Computed values

Task: estimate the DFT (PBE) result for LaBiAl2O6 (R32).
Answer: D_calc 7.456 g/cm^3, mean nearest-neighbour distance 2.027 Å, a-axis length 5.408 Å, lattice constant c 13.13 Å and ⟨d⟩ from the Bi site to its 3 NNs 2.419 Å

Q: What does DFT (PBE) give for ordered GaP₀.₅As₀.₅ (P3m1, no. 156)?
A: The D_calc is 4.580 g/cm^3, the mean nearest-neighbour distance is 2.414 Å, the a-axis length is 3.964 Å, the lattice constant c is 6.535 Å and the ⟨d⟩ from the Ga site to its 4 NNs is 2.436 Å.

Q: What does DFT (PBEsol) give for Cs2CaCl4 (I4/mmm)?
A: The D_calc is 3.080 g/cm^3, the mean nearest-neighbour distance is 2.878 Å, the a-axis length is 5.325 Å, the lattice constant c is 17.02 Å and the ⟨d⟩ from the Ca site to its 6 NNs is 2.674 Å.

Experiment gives BaO3Ti (Amm2) a = 3.99, b = 5.669, c = 5.682 Å (diffraction, on the paper's own axes). Experiment gives BaO3Ti (tetragonal, P4mm) a density of 5.9988 g/cm³ (single crystal, 298 K).
Q: What does DFT (PBEsol) give for orthorhombic perovskite BaO₃Ti?
A: The D_calc is 6.028 g/cm^3, the mean nearest-neighbour distance is 2.070 Å, the a-axis length is 3.961 Å, the cell parameter along the b axis is 5.684 Å, the lattice constant c is 5.706 Å and the smallest separation between any titanium atom and another atom is 1.866 Å.

Task: estimate the DFT (PBEsol) result for CdHfO₃ (R3c, no. 161).
Answer: D_calc 8.925 g/cm^3, mean nearest-neighbour distance 2.082 Å, a-axis length 5.522 Å, lattice constant c 14.33 Å and ⟨d⟩ from the Cd site to its 3 NNs 2.220 Å

Task: estimate the DFT (PBE) result for CaMg₄Sc (P-6m2, no. 187).
Answer: D_calc 1.963 g/cm^3, mean nearest-neighbour distance 3.128 Å, a-axis length 6.050 Å, lattice constant c 9.725 Å and ⟨d⟩ from the Sc site to its 16 NNs 3.555 Å

Task: estimate the DFT (PBEsol) result for CuMg₄S₅ (I4/mmm, no. 139).
Answer: D_calc 3.193 g/cm^3, mean nearest-neighbour distance 2.504 Å, a-axis length 3.617 Å, lattice constant c 25.52 Å and ⟨d⟩ from the S site to its 6 NNs 2.556 Å

Task: estimate the r²SCAN+D3(BJ) result for ordered AlSe₀.₅S₀.₅ (P3m1, no. 156) (P3m1 ordering, 0% unlike pairs).
Answer: D_calc 2.953 g/cm^3 and mean nearest-neighbour distance 2.373 Å

In experiments on InNi2O6Sb (R3), a = 5.216, c = 14.014 Å (ordered corundum derivative (Ni3TeO6 type), powder, hexagonal setting, quoted from earlier experiment).
Q: What does DFT (PBEsol) give for InNi₂O₆Sb (R3, no. 146) (remark: not the ground state)?
A: The D_calc is 6.798 g/cm^3, the mean nearest-neighbour distance is 2.014 Å, the a-axis length is 5.225 Å, the lattice constant c is 13.95 Å and the ⟨d⟩ from the Sb site to its 6 NNs is 2.019 Å.

Task: estimate the DFT (PBEsol) result for ordered In₀.₇₅Ga₀.₂₅Sb (Amm2, no. 38).
Answer: D_calc 5.654 g/cm^3, mean nearest-neighbour distance 2.739 Å, a-axis length 4.539 Å, cell parameter along the b axis 9.088 Å, lattice constant c 12.83 Å and ⟨d⟩ from the Sb site to its 4 NNs 2.781 Å

Q: What does PBE+D3(BJ) give for 3R-MoSSe?
A: The D_calc is 6.253 g/cm^3, the mean nearest-neighbour distance is 2.444 Å, the a-axis length is 3.216 Å, the lattice constant c is 18.41 Å and the ⟨d⟩ from the Mo site to its 6 NNs is 2.464 Å.

Task: estimate the rev-vdW-DF2 result for Al₂ClSb (P-6m2, no. 187).
Answer: D_calc 3.286 g/cm^3, mean nearest-neighbour distance 2.641 Å, a-axis length 3.510 Å, lattice constant c 20.00 Å and average first-shell bond length around the Al site 2.671 Å